DFT results

cubic AlNiTcTi (F-43m), on the lattice of TiTcPtAl by r²SCAN → bulk modulus 144 GPa
orthorhombic Co2GeRuSi2 (Amm2) by HSE (remark: doubtful) → formation energy -0.3 eV per atom
monoclinic MoO6SnZr (Cm) by rMS-RPBEl → density of states within about 0.2 eV of the Fermi level 0.143 states/eV per atom, spin polarisation near the Fermi level 98.13 %, largest spin moment on one atom 1.731 μB
tetragonal BaS4SrTi (I4mm) by r²SCAN → formation energy -2.0 eV per atom
Pb3Zn4S5Se2 (R3m) by GGA-PBEsol → volume 25 Å³ per atom
C10H10Cl4N2Pt (C2/m), at 3 GPa by r2SCAN+rVV10+SOC → calculated smallest direct gap 0.910 eV
cubic monocalcium silicate perovskite, -3% uniaxial strain along [001] by rigid-ion Morse (force field) → energy relative to the unstrained cell 4.198 meV/atom, uniaxial stress, positive in tension -4.724 GPa
γ-gallium monoselenide (R3m), +1.6% uniaxial strain along [1-100] by r2SCAN+D3(BJ) → volume 25 Å³ per atom; vs observed: unstrained GaSe (P63/mmc): volume 24.13 Å³/atom (diffraction)